Simulation summary

At the PBEsol level, ZnMo₂Ti₃ in Cmmm, orthorhombic shows an E_f of -0.2 eV per atom.
According to PBEsol, Zr2SiGeO8 in I-4m2 has an E_f of -2.9 eV per atom.
According to PBEsol, CaCu in R-3m has an E_f of -0.1 eV per atom.
At the r2SCAN level, Cd₅Mg₂STe₆ in R3m, rhombohedral (+2.4% biaxial strain in the (0001) plane) shows an energy relative to the unstrained structure of 8.415 meV/atom and an average in-plane stress (tensile positive) of 1.650 GPa.
According to PBEsol, Ca₂PI in R3̄m, rhombohedral has an incompressibility of 37 GPa.
At the PBEsol level, SnSi₇ in I4̄2m, tetragonal (at 2 GPa) shows a cell volume per atom of 21 Å³ per atom.
According to LDA, hexagonal MoTe₂ has a theoretical energy band gap of 0.7 eV. When it is measured, the band gap is 0.88 eV (2H, 300 K, infrared measurement at ambient conditions).
At the PBEsol level, In₂TiHf₅ in C222, orthorhombic (remark: doubtful: the average over energy may be far from the value at the Fermi level itself, and can even change the other way) shows a N(E) within ~0.4 eV of EF of 0.880 states/eV per atom.
According to LDA, Au₂Pd₃Zr in Cmmm, orthorhombic (+2% biaxial strain in the (001) plane, other dimensions held) has a N(E) within ~0.2 eV of EF of 0.353 states/eV per atom.
According to PBEsol, HgCu₂GeS₂Te₂ in Fmm2, orthorhombic has a Debye temperature from elastic constants of 216.2 K.
According to vdW-DF3-opt2, SrS₃ in Aea2, orthorhombic has a cell volume per atom of 24 Å³ per atom.
According to BLYP, AgCu2Al3 in P-3m1 has a theoretical energy band gap of 0.0 eV.
According to PBEsol, Zn₃MgS₂Se₂ in R3m, rhombohedral (+1% uniaxial strain along [0001], other dimensions held) has a lowest optical phonon frequency at Γ (imaginary shown as negative) of 44.06 cm^-1, a ⟨ε∞⟩ of 6.115, a directionally averaged long-wavelength refractive index of 2.473 and a birefringence (ne − no) of -0.012.
According to PBEsol, Sc2ZnAl3 in R-3m (remark: without LO-TO splitting) has a highest phonon wavenumber at q = 0 (without LO–TO splitting) of 453 cm^-1.
According to r2SCAN, SnGaV₄ in P4/mmm, tetragonal (on the lattice of V4GaGe) has an average nearest-neighbor distance of 2.553 Å and an average of the 10 shortest interatomic distances from the Sn site of 2.717 Å.
At the Tersoff (force field) level, Si₅Ge₃ in P1, triclinic shows a maximum zone-centre phonon frequency ω_max of the modelled cell of 508.5 cm^-1 and an alloy formation energy referenced to the Ia3̄ phases of silicon and germanium of 8.015 meV/atom.